Simulation summary

When hexagonal Fe3Ge (FM configuration) is calculated with TM, the magnetic moment per atom is 1.6 μB/atom. In the lab, Fe3Ge (P63/mmc) shows a net moment of 1.64 μB/atom (give or take 0.09, at 5 K, by vibrating-sample magnetometry, on a polycrystal).
We ran rev-vdW-DF2 on ZrIn2Cl6 (P-31m) (remark: doubtful) and found that its CBM effective mass is 1.98 m_0.